{"formula": "Pd2AlGe", "sg": "P21", "case": "(100) surface", "xc": "r2SCAN meta-GGA", "E_surf [J m⁻²]": 0.87}
{"formula": "AuSr2O2Cl", "sg": "R-3m", "xc": "r2SCAN meta-GGA", "elastic shear modulus [GPa]": 18, "Young's modulus E [GPa]": 49}
{"formula": "Sc3Ni7B2", "sg": "P63/mmc", "case": "(10-10) surface, no spin", "xc": "r2SCAN meta-GGA", "work function [eV]": 3.99}
{"formula": "NiB", "sg": "Pnma", "case": "(001) surface, spin-restricted", "xc": "r2SCAN meta-GGA", "E_surf [J m⁻²]": 2.04}
{"formula": "Sc2Ni7O10", "sg": "P-1", "xc": "r2SCAN+U", "maximum on-site magnetic moment [μB]": 1.68, "spontaneous magnetization [T]": 0.00, "ferromagnetic stabilization energy relative to the lowest competing magnetic order [meV per magnetic atom]": -70}
{"formula": "GeO2", "sg": "I4/m", "xc": "r2SCAN meta-GGA", "ρ [g/cm^3]": 5.10, "E_compound − E_competing phases [meV per atom]": 67, "cohesive energy (E_coh) [eV/atom]": 4.94, "experiment": "GeO2 (phase not stated): cohesive energy = 5.01 eV per atom (heats of formation); GeO2 (α, tetragonal, P42/mnm): density = 6.239 g/cm³ (293 K)"}
{"formula": "B20 MnGe", "case": "(210) surface", "xc": "r2SCAN meta-GGA", "E_surf [J m⁻²]": 1.00}
{"formula": "CrZn13O14", "sg": "P1", "xc": "DFT (PBEsol)", "ρ [g/cm^3]": 5.63, "E_compound − E_competing phases [meV per atom]": 72, "N(E_F) [per eV per atom]": 0.13}
{"formula": "Sr2MgMoO6", "sg": "I4/m", "xc": "r2SCAN+U", "calculated band gap E_g [eV]": 2.63, "experiment": "band gap = 2.7 eV (powder, diffuse reflectance)"}
{"formula": "SnHgAgLiS4", "sg": "I-4", "xc": "r2SCAN meta-GGA", "E_f [eV/atom]": -0.59}
{"formula": "Cu2Ni2Mo3O12", "sg": "C2/c", "xc": "r2SCAN+U", "elastic shear modulus [GPa]": 28, "Young's modulus E [GPa]": 73}
{"formula": "TaNb2N3", "sg": "P-62m", "xc": "r2SCAN meta-GGA", "E_f [eV/atom]": -1.34}
{"formula": "Pd7Sc2Nb12Mo8Se8S32", "sg": "R3m", "case": "(0001) surface", "xc": "the study of adsorption in BEEF-vdW (on RPBE's structures)", "σ_BEEF-vdW(ΔE_ads(O)) [eV]": 0.04}
{"formula": "BiO2", "sg": "C2/c", "case": "ion: O, by: vacancy, directions: 1", "xc": "a search for hops corrected in HSE06 (with a learned potential, which alone relaxed some or all structures)", "remark": "here with no correction for the supercell's size", "E_m(V_O) along the lowest-barrier path (HSE06) [eV]": 0.48}
{"formula": "Nb2SnBiS4", "sg": "P-3m1", "case": "(0001) surface", "xc": "r2SCAN+rVV10", "work function [eV]": 6.03}
{"formula": "beta-In2Se3", "xc": "the study of doping limits (r2SCAN+rVV10, against HSE06's band edges)", "E_F − E_V at the p-type doping limit [eV]": 0.55, "CBM energy minus n-type Fermi-level pinning energy [eV]": -0.88}
{"formula": "AlAuPd2", "sg": "P4/mmm", "case": "(102) surface", "xc": "r2SCAN meta-GGA", "E_surf [J m⁻²]": 1.38}
{"formula": "Zn3Ni2La", "sg": "Pnma", "case": "(100) surface, spin-restricted", "xc": "r2SCAN meta-GGA", "work function [eV]": 4.13}
{"formula": "AlGa2TlAs4", "sg": "I-4", "xc": "QSGW with the vertex", "vertex-corrected QSGW band gap [eV]": 1.05, "smallest direct gap in vertex-corrected quasiparticle self-consistent GW [eV]": 1.05}
{"formula": "Co2FeMn", "sg": "P4/mmm", "case": "(310) surface", "xc": "r2SCAN meta-GGA", "E_surf [J m⁻²]": 2.72}
{"formula": "HfGe2", "sg": "Fddd", "case": "dilute solid solution of gallium", "xc": "r2SCAN meta-GGA", "dilute heat of solution of Ga [eV]": 0.09, "heat of solution of gallium at its solubility limit [eV]": 0.56, "lattice volume change per dissolved gallium atom [Å³]": 0.7, "heat of solution at saturation minus that from the element [eV]": 0.48}
{"formula": "Cu3Au-type Pt3Ti", "xc": "r2SCAN meta-GGA", "ρ [g/cm^3]": 17.44, "E_compound − E_competing phases [meV per atom]": -63, "cohesive energy (E_coh) [eV/atom]": 6.33, "N(E_F) [per eV per atom]": 0.25}
{"formula": "Zr2Nb2C3As", "sg": "P63/mmc", "xc": "DFT (PBEsol)", "elastic shear modulus [GPa]": 142, "Young's modulus E [GPa]": 354}
{"formula": "Sc3Ge2Sb", "sg": "Pmmn", "xc": "r2SCAN+rVV10", "compression modulus [GPa]": 85}
{"formula": "SrGa2O4", "sg": "I-4", "case": "ion: H, by: interstitial, directions: 3", "xc": "a search for hops corrected in HSE06 (with a learned potential, which alone relaxed some or all structures)", "HSE06 3D percolation barrier for interstitial H migration [eV]": 0.76}
{"formula": "Hg3Zn3Se4S2", "sg": "C2", "xc": "r2SCAN+rVV10", "shallow-donor binding energy in the hydrogenic effective-mass approximation [meV]": 9.8, "orbit radius of a donor electron in the hydrogenic model [angstrom]": 46.5, "ε_static (point-charge screening)": 15.8}
{"formula": "Co31Mn32", "sg": "Im-3m", "xc": "r2SCAN meta-GGA", "ρ [g/cm^3]": 8.16, "E_compound − E_competing phases [meV per atom]": 112, "cohesive energy (E_coh) [eV/atom]": 4.04, "N(E_F) [per eV per atom]": 0.86}
{"formula": "2H-SiC", "sg": "P6_3mc", "xc": "HSE06 (on a learned potential's structures, which DFT didn't relax again where its forces were small, with any size correction from that potential's own relaxations, and in HSE06's lattice)", "HSE06-calculated migration energy E_m of Cu_i along the easiest route [eV]": 1.24}
{"formula": "Rb2CaZn2Si2H10", "sg": "P-1", "case": "(1-10) surface", "xc": "r2SCAN meta-GGA", "E_surf [J m⁻²]": 0.28}
{"formula": "NdTm3S6", "sg": "P21/m", "case": "(30-1) surface", "xc": "r2SCAN meta-GGA", "remark": "4f levels left out", "E_vac − E_VBM [eV]": 6.33}
{"formula": "Mg2SrBa5Si4O16", "sg": "P3m1", "xc": "DD-RSH-CAM with spin-orbit coupling", "calculated band gap E_g [eV]": 8.37}
{"formula": "Al3BC3", "sg": "Imm2", "case": "(011) surface", "xc": "r2SCAN meta-GGA", "E_surf [J m⁻²]": 1.24}